Q: What does r2SCAN give for Fe4V (space group Fmmm, #69)?
A: The atomic volume is 11.8 Å³/atom.

Task: estimate the r2SCANh result for monoclinic WNiO4.
Answer: atomic volume 10.6 Å³/atom
As measured, it has a volume of 10.65 Å³/atom (diffraction).

Task: estimate the r2SCAN result for Ag5Au3S4 (space group P1).
Answer: atomic volume 22.7 Å³/atom

Q: What does r2SCAN give for AuLuGe (space group P6_3mc, #186)?
A: The atomic volume is 19.9 Å³/atom.
Experimentally, it has a volume of 19.68 Å³/atom (diffraction).

Q: What does r2SCAN give for FeBi2O6 (space group P321, #150)?
A: The atomic volume is 13.0 Å³/atom.

Q: What does r2SCAN+rVV10 give for MnCd12As23 (space group P1)?
A: The atomic volume is 24.9 Å³/atom.

Task: estimate the r2SCAN result for Ga2SrSb2 (space group R-3m, #166).
Answer: atomic volume 29.5 Å³/atom

Q: What does r2SCANh give for SnTi7Zn16O32 (space group C2, #5)?
A: The atomic volume is 10.8 Å³/atom.

Q: What does HSEsol give for ScBi7Ag8K8Cl40 (space group P-1, #2)?
A: The atomic volume is 30.6 Å³/atom.

Task: estimate the r2SCAN result for ordered Zr0.75Ti0.25 (space group Pm-3m, #221).
Answer: atomic volume 22.0 Å³/atom

Task: estimate the r2SCAN+rVV10 result for Cd5OS4 (space group I-4m2, #119).
Answer: atomic volume 22.8 Å³/atom

Task: estimate the r2SCAN+rVV10 result for Sn4In7Cd4CrAs16 (space group I-4, #82).
Answer: atomic volume 27.6 Å³/atom

Task: estimate the r2SCAN result for Bi2NiHf4 (space group I4/mcm, #140).
Answer: atomic volume 22.3 Å³/atom

Q: What does r2SCAN give for InLuO3 (space group P6_3cm, #185)?
A: The atomic volume is 13.5 Å³/atom.

Q: What does r2SCAN give for Ru2Rh (space group Cmcm)?
A: The atomic volume is 13.6 Å³/atom.

Task: estimate the r2SCAN result for Ga2CuAsSe2 (space group I-4m2, #119).
Answer: atomic volume 22.1 Å³/atom

Task: estimate the r2SCAN+rVV10 result for Mn12Th2P7 (space group P-6, #174).
Answer: atomic volume 14.4 Å³/atom

Q: What does r2SCAN give for Ag8PtB7C32N32 (space group P1, #1)?
A: The atomic volume is 17.8 Å³/atom.

Task: estimate the r2SCAN result for Ti3IrO (space group I4/mcm).
Answer: atomic volume 13.4 Å³/atom

Q: What does r2SCAN give for ordered Dy2Te1.5S1.5 (space group C2, #5) (without spin polarization)?
A: The atomic volume is 31.4 Å³/atom.

Q: What does r2SCAN+rVV10 give for VAg3O4 (space group C2/c, #15)?
A: The atomic volume is 14.1 Å³/atom.
Experimentally, it has a volume of 14.55 Å³/atom (153 K, diffraction).

Q: What does r2SCAN give for NbYN2 (space group Pnma, #62)?
A: The atomic volume is 12.6 Å³/atom.

Task: estimate the rev-vdW-DF2 result for α-Ta2C.
Answer: atomic volume 13.8 Å³/atom
Experimentally, Ta2C (P-3m1) has a volume of 13.77 Å³/atom (293 K, diffraction).

Task: estimate the r2SCAN+rVV10 result for Y2Au2Sn (space group P42/mnm).
Answer: atomic volume 23.0 Å³/atom

Q: What does HSE06 give for Cd7MgCu16Si8S32 (space group Cm, #8)?
A: The atomic volume is 19.4 Å³/atom.

Task: estimate the r2SCAN+rVV10 result for CaGeP2O8 (space group C2/c, #15).
Answer: atomic volume 11.4 Å³/atom
When it is measured, the volume is 11.48 Å³/atom (293 K, diffraction).

Task: estimate the r2SCAN result for Ga3Zr2Hf3 (space group P6_3/mcm, #193).
Answer: atomic volume 19.9 Å³/atom

Q: What does r2SCAN+rVV10 give for LiBa2In3 (space group Cm)?
A: The atomic volume is 32.1 Å³/atom.

Task: estimate the r2SCAN result for ScCoGe (space group P-62m).
Answer: atomic volume 15.6 Å³/atom

Q: What does r2SCAN+rVV10 give for Y4C7 (space group P21/c)?
A: The atomic volume is 14.4 Å³/atom.

Task: estimate the r2SCAN result for Ir3Zn8 (space group C2/m).
Answer: atomic volume 13.6 Å³/atom

Q: What does r2SCAN+rVV10 give for Cs3SbI (space group C2/m, #12)?
A: The atomic volume is 53.2 Å³/atom.